compound  space group  case  method  remark  result  experiment
Y2Ir3Ga  R-3m  -  LDA  doubtful: it includes the strain energy of another functional's geometry  E_form -0.9 eV atom⁻¹  -
In2SSe2  Cc  -  PBEsol  -  volume 28 Å3/atom  -
Cs2GaCl5  I4mm  -  BLYP  -  ε(0) 7  -
MgCd2TeSe2  C2/m  -  PBEsol  -  volume 23 Å3/atom  -
Sn2Ge2STe2Se  Pm  -  DD-r2SCANH  -  computed minimum direct energy gap 1.001 eV  -
Ga3AlN4  P3m1  +2.4% (0001) biaxial strain  DD-r2SCANH  -  computed band gap 3.8 eV  Al0.25Ga0.75N (alloy, amorphous): optical gap 4.1 eV (film, from transmission cutoff near 300 nm, UV-visible transmission)
spinel Zr3N4  -  -  r2SCAN  -  volume 14 Å3/atom  Zr3N4 (I-43d): volume 10.94 Å³/atom (diffraction)
Ta6TiVCo4  Amm2  -  r2SCAN  -  volume 15 Å3/atom  -
Al4NP2As  R3m  -  PET-OMat-S (machine-learned potential)  -  volume 19 Å3/atom  -
Ba2SH2  P-3m1  at 4.5 gigapascals  r2SCAN  without LO-TO splitting  highest optical phonon frequency at Γ 838 cm⁻¹  -
Cd3Mg2SeTe4  I-4m2  -  PET-OMAD-S (machine-learned potential)  -  volume 32 Å3/atom  -
BAl3Sb4  R3m  at 1 gigapascals  MACE-MPA-0 (machine-learned potential)  -  volume 27 Å3/atom  -
ZnCdTe2  Pmc2_1  -  PBEsol  -  computed band gap 0.9 eV  -
InAlN2  R-3m  +1.2% (0001) biaxial strain  PBEsol  without LO-TO splitting  highest optical phonon frequency at Γ 592 cm⁻¹  -
antiperovskite Co3PdN  -  -  PET-OMat-S (machine-learned potential)  without LO-TO splitting  highest optical phonon frequency at Γ 545 cm⁻¹  -
In4PSb3  P-4m2  -  r2SCAN  doubtful: two programs disagree under PBEsol  orientation-averaged phonon thermal conductivity at room temperature 10.59 W/(m·K); lattice thermal conductivity perpendicular to the c axis at room temperature 11.50 W/(m·K); c-axis component of the lattice thermal conductivity tensor at room temperature 8.765 W/(m·K); isotropic average of the lattice thermal conductivity tensor at room temperature in the absence of isotopic disorder 10.63 W/(m·K)  -
RuCu2Ti  F-43m  -  PET-OMat-S (machine-learned potential)  -  E_form -0.1 eV atom⁻¹  -
AgSnGaF6  P3  -1.5% (0001) biaxial strain  RS-DDH  -  computed minimum direct energy gap 6.573 eV  -
InSnSb  P3m1  -  HSEsol  -  bulk modulus B_0 44 GPa  -
TaCu3  Fm-3m  -  r2SCAN  -  E_form 0.1 eV atom⁻¹  -
SnGe4C  P3m1  -  r2SCAN  -  lattice parameter a 3.884 Å; c-axis lattice parameter 9.692 Å; crystal density 5.523 g/cc; average nearest-neighbor distance ⟨d_NN⟩ 2.276 Å  -
AgVF6  C2/m  +2% uniaxial strain along [010]  PBEsol  -  volume 16 Å3/atom  -
Ba2LaTaO6  C2/m  at 10 gigapascals  ωB97X  -  computed band gap 10.3 eV  -
BeZnTe2  R3m  +2.4% (0001) biaxial strain  r2SCAN0  -  computed band gap 3.6 eV  -
HfTi2Cr  Immm  -  HSE06  -  volume 17 Å3/atom  -
BaRh2Cd  R-3m  -  HISS  -  volume 25 Å3/atom  -
zinc-blende GeC  F-43m  -  LAK  doubtful: it includes the strain energy of another functional's geometry  mixing enthalpy (reference states: Ge and C, both in space group Fd-3m) 375.7 meV/atom  -
RbHS  Cmcm  +1% (001) biaxial strain  r2SCAN+D3(BJ)  -  computed band gap 3.6 eV  -
BaPtSeO6  P312  -  r2SCAN  without LO-TO splitting  highest optical phonon frequency at Γ 700 cm⁻¹  -
ZnY2ScC  P4/mmm  -  r2SCAN  -  E_form -0.5 eV atom⁻¹  -
HfNbV2C4  P2/m  -  optB88-vdW  doubtful: it includes the strain energy of another functional's geometry  E_form -0.7 eV atom⁻¹  -
RbLiAg2Te2  P-3m1  -  HSE06  -  computed minimum direct energy gap 1.424 eV  -